When the (100) face of zirconium nickel germanide Zr4NiGe (space group I422) (13.0 Å thick) is calculated with DFT-LDA, the WF is 3.3 eV.
We ran r²SCAN+rVV10 on NaO2Cl (space group C2/c) and found that its volume is 14 Å³ per atom.
When intermetallic IrCoGa2 (110) (space group P4/mmm) (8.3 Å thick) is calculated with HISS (remark: doubtful), the WF is 4.8 eV.
We ran DFT (r2SCAN) on the (11-20) surface of In5NP2Sb2 (space group R3m) (8.4 Å film) and found that its electron affinity is 4.4 eV.
We ran optPBE-vdW on substitutional germanium on the indium site (GeIn) in intermetallic Zr5InPb3 (space group P63/mcm) (site fraction 1/4) and found that its DOS within ~0.4 eV of E_F is 0.677 states/eV per atom.
When intermetallic Y2VIr2Rh (space group C2/m) is calculated with PET-OMAD-S (machine-learned potential), the volume is 17 Å³ per atom.
When SiC (space group C2) is calculated with DFT-LDA, the DOS within ~0.4 eV of E_F is 0.205 states/eV per atom.
We ran hybrid DFT (HSE06) on substitutional indium on the zinc site (InZn) in Hg3ZnSTe3 (space group R3m) (site fraction 1/4) and found that its calculated largest eigenvalue gap in the neighborhood of the Fermi level is 0.347 eV and its calculated HOMO-LUMO energy gap ΔE_HL is 0.000 eV.
When the copper indium sulfide CuInS2 (space group Pnma) is calculated with DFT (r2SCAN), the heat of formation is -0.6 eV per atom. In experiments on CuInS2 (I-42d), the formation enthalpy is -222 kJ/mol, or -0.574 eV per atom (give or take 0.034, from 902 to 1,110 K, by Knudsen-cell mass spectrometry).
We ran hybrid DFT (HSE06) on Ag substituting for Cu (5-fold site) in alpha-Cu3V2O8 (space group P-1) (1 in 6) (remark: doubtful) and found that its calculated largest eigenvalue gap in the neighborhood of the Fermi level is 1.941 eV. In the lab, undoped Cu3V2O8 (P-1) shows a band gap of 2.18 eV (powder, diffuse reflectance).
We ran DFT-LDA on SnPtTe2S2 (space group P-1) and found that its heat of formation is -0.4 eV per atom.
When the magnesium cadmium mercury telluride MgCd5Hg2Te8 (space group Pm) is calculated with v2-sregTM, the DOS within ~0.4 eV of E_F is 0.345 states/eV per atom.
We ran r²SCAN+D3(BJ)-ATM on TiNbCAs (11-20) (space group P-3m1) (4.9 Å thick) and found that its DOS within ~0.2 eV of E_F is 0.502 states/eV per atom.
We ran DFT (r2SCAN) on CeRuAsO (space group P4/nmm) and found that its volume is 17 Å³ per atom.
When ZrNH (110) (space group F-43m) (5.3 Å thick) is calculated with hybrid DFT (HSE06), the film thickness (nucleus to nucleus) is 4.575 Å and the minimum nearest-neighbour distance is 1.997 Å.
We ran DFT (r2SCAN) on a neutral F interstitial in Lu6RuO12 (space group R-3) (38-atom cell) and found that its DOS within ~0.4 eV of E_F is 0.280 states/eV per atom, its spin polarization ratio near the Fermi energy is 51.10 %, its cell spin magnetic moment is 5 μ_B and its largest local magnetic moment (spin contribution) is 1.790 μ_B.